DFT results

According to GGA-PBEsol, MgTiO3 (space group R3m) has a V/N of 12 Å³ per atom. Measurements on MgTiO3 (R-3) find a volume of 10.25 Å³/atom (diffraction).
According to SevenNet-0 (machine-learned potential), Ir2RhMo (space group P3m1) has a lowest optical-branch frequency at the BZ center (negative for an imaginary mode) of 49.29 cm^-1.
At the HSE06 hybrid DFT level, a 2D sheet of SnSSe (lattice fixed to that of WSSe) (remark: doubtful: this k-mesh is coarse for a metal) shows a work function φ of 5.1 eV.
According to PBE+D3(BJ), GaSBr (space group Pmmn) (-3.6% strain along [010], no Poisson relaxation) (remark: without LO-TO splitting) has a top zone-centre optical mode of 383 cm^-1.
According to r2SCAN meta-GGA, Zn2MgS3 (space group Cm) (Cm atomic arrangement) has a ρ of 3.387 g/cc, a mean distance to the closest neighbouring atom of 2.349 angstrom, a unit-cell parameter a of 6.704 angstrom, a cell length b of 11.62 angstrom, a unit-cell edge length c of 6.708 angstrom and a lattice parameter β (conventional cell) of 109.4 deg.
According to GGA-PBEsol, CoP3 (space group Im-3) ((111) biaxial strain, ε = +0.75%) (remark: doubtful) has a mean density of states in a window of roughly ±0.4 eV centred on EF of 0.059 states/eV per atom.
According to GGA-PBEsol, ordered Si0.5Ge0.5 (space group R-3m) has a unit-cell parameter a of 3.932 angstrom, a unit-cell edge length c of 19.22 angstrom, a ρ of 3.898 g/cc, a mean distance to the closest neighbouring atom of 2.377 angstrom, a shortest Ge–neighbor distance in the first coordination shell of 2.407 angstrom and a distance from germanium to the furthest atom in its first coordination sphere of 2.463 angstrom.
At the GGA-PBE level, RuO2 (space group Pa-3) shows a formation energy from the elements of -1.0 eV/atom. Experimentally, RuO2 (tetragonal, P42/mnm) has a formation enthalpy of -305 kJ/mol (298 K).
According to GGA-PBE, wurtzite ZnSe has a lowest optical-branch frequency at the BZ center (negative for an imaginary mode) of 50.89 cm^-1.
At the BLYP level, a 2D sheet of SnReS4 shows a work function φ of 5.4 eV.
According to GGA-PBEsol, HfZr2TiSi4 (space group Pm) has a V/N of 17 Å³ per atom.
At the GGA-PBEsol level, ordered Mg0.4Hg0.6Te (space group Imm2) (+2.25% [100]/[010] shear strain) shows a hole effective mass (harmonic mean over directions) of 0.096 m_0, an elastic strain energy of 0.413 meV atom⁻¹ and a τ of 0.172 GPa.
At the PET-OMAD-S (machine-learned potential) level, ZrHf2CN2 (space group P3m1) shows an incompressibility of 239 GPa.
At the DFT-LDA level, 2H-TaS2 shows a mean density of states in a window of roughly ±0.2 eV centred on EF of 0.757 states/eV per atom.
According to GGA-PBEsol, NbVO4 (space group P-4m2) (remark: without LO-TO splitting) has a top zone-centre optical mode of 679 cm^-1.
According to PET-OMat-S (machine-learned potential), Ru6MoCr (space group Pmm2) has a V/N of 14 Å³ per atom.